Simulation summary

Task: estimate the PBE+D3(BJ) result for Bi_Te (site 3 of 3) in HfSeTe (P3m1) (dopant: Bi, 8.33%).
Answer: unit-cell edge length a 3.780 Å, c-axis lattice parameter 19.21 Å, mean distance between the dopant and its 3 nearest neighbours 3.050 Å and volumetric strain based on volume per atom -0.430 %

Q: What does PBEsol give for Ni2HfTiO6 (R3)?
A: The unit-cell edge length a is 5.140 Å and the c-axis lattice parameter is 13.59 Å.

Q: What does rev-vdW-DF2 give for Ta_Mo (site 1 of 3) in WMo3SSe7 (P3m1) (1/9 substitution)?
A: The unit-cell edge length a is 3.301 Å, the c-axis lattice parameter is 25.79 Å, the mean distance between the dopant and its 6 nearest neighbours is 2.519 Å and the volumetric strain based on volume per atom is 0.405 %.

Q: What does r²SCAN give for Ge substituting for P in Ca2Sc2CP2 (P-6m2) (12.5% Ge)?
A: The unit-cell edge length a is 3.960 Å, the c-axis lattice parameter is 11.58 Å, the mean distance between the dopant and its 7 nearest neighbours is 2.824 Å and the volumetric strain based on volume per atom is 1.117 %.

Task: estimate the PBE result for Sb substituting for Sc (site 1 of 2) in Na2LiSc3S6 (P2/m) (1 in 6).
Answer: unit-cell edge length a 6.449 Å, b 3.838 Å, c-axis lattice parameter 9.279 Å, mean distance between the dopant and its 6 nearest neighbours 2.765 Å and volumetric strain based on volume per atom 2.590 %

Task: estimate the PBEsol result for WMo3 (R-3m).
Answer: unit-cell edge length a 8.871 Å, c-axis lattice parameter 2.720 Å, crystal density 12.68 g/cm^3, mean nearest-neighbor separation 2.717 Å and shortest nearest-neighbor distance 2.717 Å

Task: estimate the PBEsol result for Sb substituting for Si (site 3 of 8) in SiGe (P3m1) (1 in 24).
Answer: unit-cell edge length a 3.941 Å, c-axis lattice parameter 25.80 Å, mean distance between the dopant and its 4 nearest neighbours 2.628 Å and volumetric strain based on volume per atom 1.313 %

Q: What does PBE give for Sr2AgAuBi2 (P-6m2)?
A: The unit-cell edge length a is 4.921 Å, the c-axis lattice parameter is 8.818 Å, the crystal density is 8.063 g/cm^3, the mean nearest-neighbor separation is 3.092 Å and the shortest nearest-neighbor distance is 2.841 Å.

Q: What does r²SCAN give for Ta2NbN3 (R32)?
A: The unit-cell edge length a is 5.096 Å and the c-axis lattice parameter is 8.644 Å.

Q: What does PBEsol give for In2SeS2 (Cc)?
A: The unit-cell edge length a is 12.15 Å, the b is 6.974 Å, the c-axis lattice parameter is 7.410 Å and the β angle of the conventional unit cell is 122.8 °.

Q: What does PBEsol give for ScAlN2 (C2/m) (+1% biaxial strain in the (001) plane ({311} of the parent cubic lattice))?
A: The unit-cell edge length a is 10.13 Å, the b is 3.055 Å and the c-axis lattice parameter is 5.239 Å.

Task: estimate the PBE result for CdHgSeTe (R3m).
Answer: unit-cell edge length a 4.549 Å and c-axis lattice parameter 22.27 Å

Task: estimate the PBE result for InAlAsSb (R3m).
Answer: unit-cell edge length a 4.396 Å, c-axis lattice parameter 21.43 Å, crystal density 4.701 g/cm^3, mean nearest-neighbor separation 2.585 Å and As–neighbour distance averaged over the 4 closest atoms 2.638 Å

Task: estimate the LDA result for manganese molybdate (MnMoO4) (P2/c) (remark: not the ground state).
Answer: unit-cell edge length a 4.458 Å, b 5.407 Å and c-axis lattice parameter 4.743 Å

Task: estimate the PBEsol result for Au_Pt in AgPtCu (P3m1) (dopant: Au, 25%).
Answer: unit-cell edge length a 2.760 Å, c-axis lattice parameter 6.633 Å, mean distance between the dopant and its 12 nearest neighbours 2.768 Å and volumetric strain based on volume per atom 1.546 %

Task: estimate the PBE result for CoNiGe2 (Pmn21).
Answer: unit-cell edge length a 3.402 Å, b 5.321 Å, c-axis lattice parameter 5.954 Å, crystal density 8.101 g/cm^3, mean nearest-neighbor separation 2.342 Å and shortest nearest-neighbor distance 2.331 Å

Q: What does PBEsol give for CdS (R3m) (under -0.75% of biaxial strain in the (111) plane)?
A: The unit-cell edge length a is 4.094 Å and the c-axis lattice parameter is 10.14 Å.

Experimentally, Fe3Al (Fm-3m) has a = 5.792 Å (BiF3 type (D03)).
Q: What does PBE give for D03 triiron aluminide?
A: The unit-cell edge length a is 5.738 Å.

Experimentally, V3Ga (A15 (Cr3Si type), Pm-3n) has a density of 6.6 g/cm³.
Task: estimate the PBE result for V3Ga (Cmmm).
Answer: unit-cell edge length a 3.194 Å, b 4.111 Å, c-axis lattice parameter 8.441 Å, crystal density 6.667 g/cm^3, mean nearest-neighbor separation 2.603 Å and shortest nearest-neighbor distance 2.603 Å

Task: estimate the PBEsol result for Sb substituting for Ge in Ge (P-3m1) (1 in 36).
Answer: unit-cell edge length a 4.041 Å, c-axis lattice parameter 6.627 Å, mean distance between the dopant and its 4 nearest neighbours 2.650 Å and volumetric strain based on volume per atom 1.537 %

Task: estimate the PBE+D3(BJ) result for NbWS4 (P-6m2).
Answer: unit-cell edge length a 3.225 Å and c-axis lattice parameter 12.00 Å

As measured, Cs2MnS2 (Ibam) has a = 7.589, b = 13.781, c = 6.414 Å (diffraction, on the paper's own axes).
Task: estimate the PBE result for Cs2MnS2 (Ibam).
Answer: unit-cell edge length a 7.447 Å, b 14.00 Å, c-axis lattice parameter 6.537 Å, crystal density 3.752 g/cm^3, mean nearest-neighbor separation 2.900 Å and Mn–neighbour distance averaged over the 4 closest atoms 2.455 Å

Task: estimate the PBEsol result for a (10-10) slab of PtTe (ca. 7 Å thick).
Answer: unit-cell edge length a 4.221 Å, b 5.547 Å, mean nearest-neighbor separation 2.741 Å and thickness between the outermost atoms 5.804 Å

Experimentally, unstrained FePd (L1_0, P4/mmm) has a = 2.73, c = 3.73 Å (small primitive tetragonal cell).
Task: estimate the PBE result for L10 FePd (P4/mmm) (under +1.2% of biaxial strain in the (001) plane).
Answer: unit-cell edge length a 2.741 Å and c-axis lattice parameter 3.725 Å

Task: estimate the PBE result for Ni substituting for Ti (site 2 of 2) in hexagonal BaTiO3 (P63/mmc) (1 in 6).
Answer: unit-cell edge length a 5.737 Å, c-axis lattice parameter 13.95 Å, mean distance between the dopant and its 6 nearest neighbours 1.962 Å and volumetric strain based on volume per atom -1.571 %

Task: estimate the PBEsol result for In2AsSb (P3m1).
Answer: unit-cell edge length a 4.450 Å, c-axis lattice parameter 7.324 Å, crystal density 5.636 g/cm^3, mean nearest-neighbor separation 2.689 Å and shortest nearest-neighbor distance 2.644 Å

Task: estimate the PBE+D3(BJ) result for I_Te in ScAsSe2Te (R3m) (1/7 substitution).
Answer: unit-cell edge length a 3.887 Å, c-axis lattice parameter 27.73 Å, mean distance between the dopant and its 3 nearest neighbours 2.946 Å and volumetric strain based on volume per atom 0.632 %

Experiment gives Ti2N (P42/mnm) a = 4.945, c = 3.034 Å (rutile) and a density of 4.913 g/cm³ (X-ray density).
Task: estimate the PBE result for ε-dititanium nitride.
Answer: unit-cell edge length a 4.954 Å, c-axis lattice parameter 3.034 Å, crystal density 4.895 g/cm^3, mean nearest-neighbor separation 2.079 Å and shortest nearest-neighbor distance 2.079 Å

Q: What does PBEsol give for AgCuAl (Imm2)?
A: The unit-cell edge length a is 3.077 Å, the b is 3.170 Å, the c-axis lattice parameter is 8.689 Å, the crystal density is 7.774 g/cm^3, the mean nearest-neighbor separation is 2.590 Å and the shortest nearest-neighbor distance is 2.538 Å.

Q: What does PBE give for W3Ge2Si4 (C2/m)?
A: The unit-cell edge length a is 8.636 Å, the b is 3.268 Å, the c-axis lattice parameter is 9.823 Å, the crystal density is 10.47 g/cm^3, the mean nearest-neighbor separation is 2.625 Å and the β angle of the conventional unit cell is 112.2 °.

Q: What does PBEsol give for Si3Ge3N8 (Pm)?
A: The unit-cell edge length a is 7.815 Å, the b is 2.995 Å, the c-axis lattice parameter is 7.845 Å and the β angle of the conventional unit cell is 119.7 °.

Task: estimate the PBEsol result for Cu4OSe (P-43m).
Answer: unit-cell edge length a 4.661 Å, crystal density 5.727 g/cm^3, mean nearest-neighbor separation 1.891 Å and Se–neighbour distance averaged over the 4 closest atoms 2.209 Å